DFT results

1. Cu2SiSe3 (Cc): DFT-HSE06 calculated min. direct gap 1.45 eV
2. LaGaSi (I41md): DFT-PBEsol minimum eigenvalue of the electron-phonon resistivity tensor ρe-ph at room temperature 51.60 uOhm cm, electrical resistivity anisotropy ratio (max/min) 1.06, ρph(77 K) from Ziman's resistivity formula 8.78 uOhm cm, phonon-limited TCR at room temperature 0.36 % per K, Drude relaxation time at room temperature 21.9 fs, plasma frequency (PBEsol) 2.06 eV
3. orthorhombic O4PtW (Cmmm): r²SCAN+rVV10 E_f -1.46 eV/atom
4. tetragonal Ag5InSr (I-4m2): DFT-r2SCAN ω_max(Γ) without LO-TO splitting 185 cm-1, min. optical phonon freq. 62 cm-1, Sr vibrational wavenumber (in phase with its own images) 107 cm-1
5. Rb2LiRhH6 (P-3m1): r²SCAN+rVV10 E_f -0.47 eV/atom
6. tetragonal BeSiTi (P4/nmm): DFT-r2SCAN lowest Drude plasma frequency in any crystal direction 3.19 eV, free-carrier plasma frequency along the direction where it is highest 3.39 eV, rms Fermi velocity 4.37 10⁵ m/s, resistivity–mean free path product 21.1 10⁻¹⁶ Ω m², ρλ along the best axis 20.7 10⁻¹⁶ Ω m², ρλ figure of merit along the least favorable axis 21.3 10⁻¹⁶ Ω m²
7. rhombohedral indium gallium zinc oxide (R3m): r²SCAN+rVV10 ρ_calc 6.45 g/cm3, E_compound − E_competing phases 24 meV atom⁻¹, E_coh 4.61 eV/atom [experimental value: ZnInGaO4 (R-3m): density 6.1 g/cm³ (single crystal, epitaxial film, X-ray reflectivity)]
8. rhombohedral niobium(IV) carbide (R-3m): DFT-r2SCAN net spin moment 0.00 μB/atom
9. SmNbO4 (C2/c): DFT-HSE06 (remark: 4f levels left out) calculated band gap 5.25 eV [experimental value: band gap 4.95 eV (monoclinic fergusonite, powder, UV-vis diffuse reflectance)]
10. H2OF3 (P2): the Bethe-Salpeter equation for an X-ray absorption spectrum (on r²SCAN's bands) BSE-calculated cross-section σ at the first peak of the oxygen K-edge NEXAFS spectrum 7.074 Mb
11. tetragonal GeSbTi (P4/nmm): phonons alone in r²SCAN, at 300 K r2SCAN electron mean free path at room temperature 7.5 nm
12. LiAl2TaN4 (I-4): DFT-r2SCAN V/N 11.4 A^3/atom